* Be₂CdZn₂Se₅ (R3m, #160): optB88-vdW effective mass of electrons 0.13 m0
* Mn5Si (Cmmm): PET-OMat-S (machine-learned potential) (remark: without LO-TO splitting) highest-frequency Γ mode without LO–TO splitting 368 cm-1
* A15 Ta3Au (Pm-3n): SCAN V/N 17.2 Å3/atom; vs measured: volume = 17.78 Å³/atom (diffraction)
* Mn₃FeCo₂Ni₂ (C222, #21): r²SCAN (remark: doubtful: it relaxed to a cell whose proportions differ from the given one's by over 8%) DOS near E_F (about ±0.4 eV) 0.615 states/eV per atom, spin polarisation in the vicinity of the Fermi level -37.50 %, highest zone-center phonon frequency of the computed cell 306.4 cm-1, maximum local spin moment 3.614 μ_B, mixing enthalpy with respect to I4̄m2 Mn₂CoNi and I4̄m2 Fe₂CoNi -22.50 meV atom⁻¹
* triclinic Mg₂V₂O₇: r²SCAN ε_s 11.8; vs measured: static permittivity = 10.5 (polycrystal, microwave dielectric measurement)
* Pb₂ZrTaO₆ (R3m, #160): SevenNet-0 (machine-learned potential) V/N 14.4 Å3/atom
* BeZn₄SeTe₄ (Imm2, #44): DD-RSH-CAM calculated electronic band gap 2.67 eV
* V3Mo3Pd2 (R32): optB88-vdW (remark: doubtful: it includes the strain energy of another functional's geometry) ΔE_f -0.03 eV per atom
* VRh₃ (Pm3̄m, #221), +2.4% [001] uniaxial strain: HISS calculated electronic band gap 0.00 eV
* CoCu5 (P4/mmm), +2.25% uniaxial strain along [001], other dimensions held: TASK magnetization M 0.32 μ_B/atom
* Y₃AlSb₄ (R3m, #160): SevenNet-0 (machine-learned potential) V/N 38.2 Å3/atom
* RbCsSc₂Se₄ (P6̄m2, #187): r²SCAN V/N 28.4 Å3/atom